Task: estimate the DFT-r2SCAN result for TlCu4Ga3Cl16 in No. 21.
Answer: net magnetization 0.00 μ_B/atom

Task: estimate the DFT-r2SCAN result for Sr2CaTeO6 in P21/c.
Answer: E_form -2.62 eV/atom

Task: estimate the VASP (PBEsol with hybrid band edges) result for CuInSe2, doped with 10^18 cm⁻³ Zn, grown at 900 °C with anion share 1 and copper share 1.
Answer: log₁₀ of the valence-band hole concentration in cm⁻³ 17.76 and supersaturation Δμ -0.923 eV

Q: What does our DFT code (LDA, rigid bands) give for CCH|Si1Ge3Si1|Br at +2.1% strain with 4×10¹² holes per cm²?
A: The Stark shift of Eg is -40 meV, the V_gate is 0.842 V and the capacitance equivalent thickness is 2.23 nm.

Q: What does DFT-HSE06 give for zinc-blende beryllium selenide?
A: The E_form is -0.94 eV/atom.

Task: estimate the optB86b-vdW result for CdI2-type GeI2 in P-3m1.
Answer: density 5.09 g cm⁻³ and E_compound − E_competing phases -132 meV atom⁻¹

Q: What does DFT-r2SCAN give for Si: silicon with 1 As and 2 C added, and 2 Si removed, structure e7daf0?
A: The E − E_initial is -2.16 eV.

Task: estimate the r2SCAN+rVV10 result for Cs3LuAs2(110) in No. 72.
Answer: surface energy σ 0.31 J/m2

Experiment gives CdSb2O6 (P-31m) an optical gap of 3.48 eV (at an unstated temperature, from a diffuse-reflectance Tauc plot, on a powder).
Task: estimate the DFT-HSE06 result for CdSb2O6 in No. 162.
Answer: calculated bandgap energy 3.25 eV

Task: estimate the DFT-PBE result for Re2Al in No. 139.
Answer: E_form -0.25 eV/atom

Task: estimate the DFT-r2SCAN result for Pa9Sc in No. 129.
Answer: E_form 0.05 eV/atom

Q: What does HSE06+D3 give for lithium metaplumbate in No. 15?
A: The net magnetization is 0.00 μ_B/atom.

Q: What does DFT-r2SCAN give for cubic NaWO3(210)?
A: The surface energy σ is 1.43 J/m2.

Q: What does r2SCAN+rVV10 give for ThIrSn3 in No. 107?
A: The cell volume per atom is 24.5 A^3/atom.

Q: What does r2SCAN+U give for a neutral oxygen vacancy defect (v_O) in Sr2MnFeO6 in No. 225 (O-rich)?
A: The formation energy E_f is 0.34 eV.

Q: What does r2SCAN+rVV10 give for the (001) surface of CsMgPt5P2 in P4/mmm?
A: The surface energy σ is 0.52 J/m2.